Simulation summary

formula & space group & case & method & remark & result & expt. \\
\hline
PdPb$_{2}$ & I4/mcm, No. 140 & - & B3LYP & - & cell length a 7.025 angstrom; lattice parameter c 6.144 angstrom & a = 6.863, c = 5.84 Å (powder XRD) \\
Ti2GeC MAX phase & P63/mmc & - & optB86b-vdW & - & cell length a 3.075 angstrom; lattice parameter c 12.902 angstrom & a = 3.07, c = 12.93 Å (MAX phase) \\
pyrite-type manganese diselenide & Pa-3, No. 205 & - & r2SCAN+rVV10 & - & cell length a 6.367 angstrom & a = 6.43 Å (cubic) \\
Pr$_{2}$Te$_{4}$O$_{11}$ & C2/c, No. 15 & - & MS2 & - & mean atomic volume 16 Å3/atom & volume = 15.30 Å³/atom (diffraction) \\
CoTa2O6 & P42/mnm & - & PBE+D3 & D3 may have made this false; of the electrons alone, at long wavelengths & n 2.59; optical anisotropy Δn 0.0798 & - \\
antifluorite sodium selenide & - & - & vdW-DF2 & - & mean atomic volume 27 Å3/atom & volume = 26.31 Å³/atom (diffraction) \\
FeO & Fm-3m & - & revPBE+D3 & - & calculated bandgap 0.0 eV & - \\
nickel oxide & Fm-3m, No. 225 & - & HSE06 & - & static k value 12 & static permittivity = 11.9 (cubic) \\
V4O7 & P-1 & - & r2SCAN+D4 & - & sound velocity, longitudinal 8.38 km s⁻¹; transverse elastic wave velocity 4.31 km s⁻¹; characteristic Debye temperature Θ 665 K & Debye temperature = 729 K \\
Heusler Ru$_{2}$HfSn & - & - & r2SCANh & - & calculated lowest direct bandgap 0.38 eV & - \\
CdSb-type zinc monoantimonide & - & - & HSE06+D3 & - & calculated lowest direct bandgap 1.14 eV & - \\
strontium aluminate & P2$_{1}$, No. 4 & r²SCAN-relaxed geometry & G0W0 from r2SCAN & - & calculated bandgap 7.4 eV & band gap = 6.5 eV \\
chalcopyrite TlCuSe$_{2}$ & - & - & r2SCAN+rVV10 & - & cell length a 5.857 angstrom; lattice parameter c 11.778 angstrom & a = 5.844, c = 11.65 Å (chalcopyrite, L.T., 298 K) \\
monoclinic samarium oxide & - & - & HSE06+D3 & 4f levels left out & calculated bandgap 5.3 eV & Sm2O3 (B-form, C2/m): optical gap = 5.04 eV (film, 298 K, UV absorption edge) \\
EuCd$_{2}$P$_{2}$ & P-3m1, No. 164 & - & r2SCAN & - & formation energy per atom -0.8 eV atom⁻¹ & - \\
1T-PtS2 & P-3m1 & - & LAK & - & cell length a 3.581 angstrom; lattice parameter c 5.613 angstrom & a = 3.55, c = 5.03 Å (CdI2 type (C6)) \\